First-principles data

Formula, Symmetry, System, Functional, Remark, Calculated lowest direct bandgap [eV], observed
w-aluminum nitride, -, -, PBE0, -, 6.284, "band gap = 6.2 eV (2H, 300 K)"
SnSSe, -, freestanding sheet, DFT-PBE, -, 1.339, -
monoclinic BiSbS3, "C2/m, No. 12", -, PBE+D3(BJ), -, 0.584, -
triclinic H2TeO3, "P1, No. 1", -, PBEsol+D3, -, 3.495, -
monoclinic NaAgGa2S4, "C2/m, No. 12", pressurized to 1 GPa, DFT-PBEsol, -, 1.072, -
hexagonal indium monotelluride, "P-6m2, No. 187", (0001) in-plane biaxial strain of -1.5%, PBE0, -, 1.774, "unstrained InTe (I4/mcm): band gap = 0.22 eV (polycrystal, optical absorption)"
tetragonal Ca2SO, "P4/mmm, No. 123", -, DFT-PBE, -, 2.335, -
hexagonal Cs6CuAgO2, "P-6m2, No. 187", (0001) in-plane biaxial strain of -1%, DFT-HSE06, doubtful: the differences between the cells may be largely numerical noise or rounding, 2.316, -
B1 zinc oxide, -, -, r2SCAN+D3(BJ), -, 2.812, ZnO (P63mc): band gap = 3.4 eV (298 K)
rock-salt magnesium sulfide, -, shear strain of +1.8% between the [001] and [110] directions, GW (G0W0 from PBE), -, 4.899, -
trigonal Se, P3221, -1% biaxial strain in the (0001) plane, r2SCAN+D3(BJ), -, 1.116, unstrained Se (P3221): smallest direct gap = 1.95 eV (at an unstated temperature)
ScGa2AlO6, R3, -2.25% biaxial strain in the (0001) plane, DFT (LDA), -, 4.671, -
tetragonal LaScAl2O6, "P4/mmm, No. 123", pressurized to 15 GPa, GW (G0W0 from PBE), -, 4.480, -
KO3Br, R3m, -3% biaxial strain in the (0001) plane, HSE06@PBE, -, 5.222, -
beta-silicon nitride, -, +1% uniaxial deformation along [0001], DFT-HSE06, -, 5.851, "unstrained Si3N4 (cubic spinel, Fd-3m): band gap = 4.8 eV (powder, soft X-ray absorption and emission spectroscopy)"
monoclinic ScGa3O6, "Cm, No. 8", -, mBJ, -, 4.941, -
trigonal lithium hexafluorozirconate, -, -, HSE06@PBE, -, 9.468, -
CdZnS2, P3m1, -1.2% biaxial strain in the (10-10) plane, PBE0@PBE, -, 2.934, -
tetragonal zirconium oxysulfide, -, -, PBEsol+U, -, 0.594, -
rhombohedral barium zinc fluoride, "R-3m, No. 166", -, HSE06@PBE, -, 6.531, -
orthorhombic CaCl2, Pnnm, -, GW (G0W0 from PBE), -, 8.462, "band gap = 10.5 eV (single crystal, XPS and quantum yield)"
Pb3ZrTi2O9, Pmm2, +3% biaxial strain in the (100) plane, DFT-HSE06, -, 3.570, -
monoclinic Ga6PAs5, "Cm, No. 8", -, DFT-PBEsol, -, 0.354, -
layered lithium cobalt oxide, "R-3m, No. 166", -, HSEsol, -, 4.196, -
orthorhombic SnHfO4, "Cmmm, No. 65", -, WC, -, 2.071, -
trigonal CdSiN2, "P3m1, No. 156", lattice fixed to that of ZnSiN2, HSEsol, -, 1.264, -
cubic CsCdCl3, Pm-3m, +3% biaxial strain in the (001) plane, BLYP, -, 1.441, unstrained CsCdCl3 (P63/mmc): optical gap = 4.75 eV (optical absorption)
trigonal InGa3N4, "P3m1, No. 156", -2% uniaxial deformation along [0001], HSE06@PBE, -, 2.003, "InGa3N4 (alloy, P63mc): band gap = 2.55 eV (film, 105 nm, 295 K, optical transmission)"
cubic Sr2AlBiO6, "Fm-3m, No. 225", lattice fixed to that of Sr2AlTaO6, DFT-r2SCAN, -, 1.327, -
rock-salt silver chloride, "Fm-3m, No. 225", (110) in-plane biaxial strain of -3%, HSE06@PBE, -, 4.096, "unstrained AgCl (Fm-3m): smallest direct gap = 5.15 eV (single crystal, direct transition at zone centre)"
tetragonal Al2AsSb, "P-4m2, No. 115", lattice fixed to that of Al2PSb, DFT-HSE06, -, 1.371, -
orthorhombic potassium niobate, "Amm2, No. 38", -, PBE0@PBE, -, 5.588, -